Simulation summary

With PET-OMat-S (machine-learned potential), we obtain for 2H delafossite AgAlO2 (+1.2% shear strain between [11-20] and [1-100]) an energy relative to the unstrained cell of 0.530 meV/atom and a shear stress of 1.239 GPa.

Calculations on BaCu2TiS4 (No. 23) (at 3 GPa) with GW (G0W0@r2SCAN) yield a calculated band gap of 1.39 eV.

Calculations on Re3Pt12Ni (P4/mmm) with PET-OMat-S (machine-learned potential) yield a lowest optical phonon at the zone centre (negative if imaginary) of 42.63 cm⁻¹.

With r2SCAN+rVV10, we obtain for Ga3Al3P4N2 (P3m1) (remark: doubtful: the gap is so narrow that the bands may be inverted) a hole mass (harmonic mean over directions) of 0.306 m_e.

With PET-OMat-S+D3(BJ) (machine-learned potential), we obtain for Cd2Zn3S2Te3 (No. 160) a volume of 26.9 Å³/atom.

Calculations on Sr2GaTaO6 (I4/m) with DFT (PBEsol) yield a static permittivity of 27.1. Experiment gives Sr2GaTaO6 (phase not stated) a static permittivity of 27 (ceramic, microwave frequency).

With r2SCAN+D3(BJ), we obtain for Nb5Se2 (No. 139) (on the lattice of Nb5Te2) a calculated band gap of 0.00 eV.

With PET-OMAD-S (machine-learned potential), we obtain for Ga6AsP5 (No. 146) an energy of formation of -0.38 eV/atom.

Calculations on AgCrP2S6 (No. 13) (-1.2% uniaxial strain along [001]) with r2SCAN+rVV10 (remark: not the ground state) yield a volume of 20.2 Å³/atom. When unstrained AgCrP2S6 (P2/c) is measured, the volume is 20.32 Å³/atom (diffraction).

With mTASK, we obtain for CoAg2Cu2 (No. 139) a net moment of 0.38 μB/atom.

With r2SCAN meta-GGA, we obtain for AgLiZnGeTe4 (I-4) a volume of 30.0 Å³/atom.

With DFT (PBEsol), we obtain for Pd2Ni (No. 164) (remark: without LO-TO splitting) a top optical phonon of 251 cm-1.

With r2SCAN meta-GGA, we obtain for Mg3MoN4 (No. 31) (+1.5% biaxial strain in the (010) plane, other dimensions held) an energy relative to the unstrained cell of 4.697 meV/atom and a mean in-plane stress, positive in tension of 4.087 GPa.

Calculations on Ba2SnTiO6 (No. 225) with DFT-LDA yield a volume of 13.0 Å³/atom.

Calculations on SnZn4Se5 (No. 139) (at 10 GPa) with r2SCAN meta-GGA yield a change in volume of -10.40 %.

With HSE12s, we obtain for LuNiGa5 (No. 123) a density of states within about 0.2 eV of the Fermi level of 0.337 states/eV per atom.

Calculations on PtIn2 (I4/mcm) with r2SCAN+rVV10 (remark: doubtful: it includes the strain energy of another functional's geometry) yield an energy of formation of -0.48 eV/atom.

Calculations on Hf3SnS7Se (No. 156) with DSH yield a calculated band gap of 1.39 eV.

Calculations on Ba3N (No. 67) with r2SCAN+D3(BJ) yield a volume of 41.2 Å³/atom.

Calculations on Mg2SnSiN4 (No. 121) (-0.5% uniaxial strain along [001]) with HSE06 hybrid DFT yield a lattice constant a of 4.505 Å, a lattice constant c of 9.432 Å, a density of 4.362 g/cm³, a mean distance to the nearest neighbour of 1.876 Å, a shortest distance from N to its first shell of neighbours of 1.762 Å and a longest distance from N to its first shell of neighbours of 1.762 Å.

Calculations on Zr4HfAlN6 (C2/m) with r2SCAN meta-GGA yield a lattice constant a of 12.37 Å, a lattice constant b of 3.260 Å, a lattice constant c of 8.049 Å, a density of 7.044 g/cm³, a mean distance to the nearest neighbour of 2.047 Å and a β of the conventional cell of 108.1 °.

With MS1, we obtain for t-ZrO2 (+2.25% shear strain between [001] and [110]) an energy relative to the unstrained cell of 0.313 meV/atom and a shear stress of 0.384 GPa.

With DFT (PBEsol), we obtain for In5AlP4As2 (No. 156) (+1% biaxial strain in the (11-20) plane) a volume of 25.7 Å³/atom.

Calculations on MgBeGe2P4 (No. 82) (on the lattice of MgBeSi2P4) with DFT (PBEsol) yield a shear modulus (Hill average) of 42.13 GPa, a Young's modulus (Hill average) of 110.2 GPa, an elastic constant C11 of 133.9 GPa, an elastic constant C12 of 72.93 GPa and an elastic constant C13 of 78.19 GPa.